Simulation summary

B4Co2FeNi in Pm, -1% (010) biaxial strain by DFT (LDA) => energy relative to the unstrained cell 2.603 meV/atom, mean in-plane stress, positive in tension -5.450 GPa
InLiSe in P4/mmm by MACE-MPA-0 (machine-learned potential) => lowest optical phonon at the zone centre (negative if imaginary) -41.21 cm⁻¹
Cd2MgS4Zn in P3m1 by HSE06@PBE => calculated band gap 2.42 eV
H2Mg in Fm-3m by DFT (r2SCAN) => volume 8.7 Å³ per atom; vs experiment: H2Mg (P42/mnm): volume = 10.27 Å³/atom (diffraction)
AsGa3Sb2 in I-4m2 by PET-OMat-S (machine-learned potential) => volume 27.9 Å³ per atom
ScAl3O6 in R-3 by rigid-ion Morse (force field) => volume 9.2 Å³ per atom
Cd2Hg3S3Se2 in R3m by Stillinger-Weber (force field) => lowest optical phonon at the zone centre (negative if imaginary) 32.79 cm⁻¹
Ge2Si2Sn in R3m, pressurized to 2 GPa by GFN1-xTB (tight binding) => volume 24.2 Å³ per atom
MgO2Zn in P4/mmm, ε_[110] = +1.5%, uniaxial by DFT (PBEsol) => volume 9.6 Å³ per atom
Si2GeSn in P-6m2, +2.4% biaxial strain in the (0001) plane by DFT (r2SCAN) => calculated band gap 0.00 eV
IrNi4Pt3Si8 in Pm, uniaxial [100] strain of +1.6%, laterally clamped by DFT (PBE) => density of states within about 0.4 eV of the Fermi level 0.282 states/eV per atom
HfS4V in C2/m by rVV10 => density 4.863 g/cm³, mean distance to the nearest neighbour 2.449 Å, lattice constant a 13.00 Å, lattice constant b 3.491 Å, lattice constant c 6.063 Å, β of the conventional cell 117.4 °
AsHLi4 in I4_1/a by DFT (PBE) => density 1.898 g/cm³, mean distance to the nearest neighbour 1.984 Å, lattice constant a 5.373 Å, lattice constant c 12.57 Å, mean distance from the As site to its 8 nearest neighbours 2.568 Å
Li2GeTeO6 in R3, -1.5% biaxial strain in the (11-20) plane, other dimensions held by DFT (PBE) => mean in-plane stress, positive in tension -5.816 GPa
Ba2O6SnZr in Fm-3m by DFT (r2SCAN) => formation energy -3.06 eV per atom
Ga3AlB2P6 in P-6m2 by vdW-DF-cx => density of states within about 0.4 eV of the Fermi level 0.328 states/eV per atom